DFT results

1. AlFe3O6 in R32: PBE+U theoretical least direct gap 1.90 eV
2. MnCoLaO6 in P312: DFT (r2SCAN) theoretical least direct gap 0.36 eV
3. Al2SrBaO5 in P4/mmm: hybrid DFT (HSE06) theoretical least direct gap 3.67 eV
4. FeF3 (ferric fluoride) in P6/mmm: r2SCAN+U theoretical least direct gap 3.78 eV
5. SrMnO3 in Pm-3m: r2SCAN+rVV10 theoretical least direct gap 1.00 eV [experiment: SrMnO3 (4H hexagonal perovskite, P63/mmc): band gap 2.5 eV (film, UV-Vis transmission)]
6. AlFeO3 in R3c: r2SCAN+U theoretical least direct gap 2.79 eV
7. Zn2Lu3P3O2 in P3m1: hybrid DFT (HSE06) theoretical least direct gap 1.95 eV
8. CrFe3O6 in R32: r2SCAN+U theoretical least direct gap 1.77 eV
9. BiCaCs in P4/nmm: hybrid DFT (HSE06) theoretical least direct gap 1.71 eV
10. GaMn2NaO4 in Pc: DFT (r2SCAN) theoretical least direct gap 1.34 eV
11. MnCl in Pm-3m: r2SCAN+U+rVV10 theoretical least direct gap 1.02 eV
12. ZnYAsO in R-3m: hybrid DFT (HSE06) theoretical least direct gap 1.57 eV [experiment: ZnYAsO (P4/nmm): band gap 1.9 eV (optical)]
13. SrCsP in P4/nmm: hybrid DFT (HSE06) theoretical least direct gap 2.05 eV
14. Ca4LiSbAs2O in I4/mcm: r2SCAN+rVV10 theoretical least direct gap 1.46 eV
15. AlOF (aluminum fluoride oxide) in P4/mmm: DFT (r2SCAN) theoretical least direct gap 7.33 eV
16. K2MnCl6 (potassium hexachloromanganate(IV)) in Fm-3m: r2SCAN+U theoretical least direct gap 1.12 eV
17. MgBaGeO4 in P6_3: hybrid DFT (HSE06) theoretical least direct gap 5.37 eV
18. BaSrAlF7 in P4/nmm: hybrid DFT (HSE06) theoretical least direct gap 8.59 eV
19. SrZnC2O6 in P-4n2: DFT (r2SCAN) theoretical least direct gap 4.17 eV
20. MoK6PO6F5 in P3m1: hybrid DFT (HSE06) theoretical least direct gap 4.70 eV
21. Mo2Ag6O7ClF3 in P3m1: hybrid DFT (HSE06) theoretical least direct gap 3.59 eV
22. Ca2NBr (calcium nitride bromide) in R-3m: DFT (r2SCAN) theoretical least direct gap 2.80 eV
23. BaSr2SiO5 in I4/mcm: hybrid DFT (HSE06) theoretical least direct gap 5.43 eV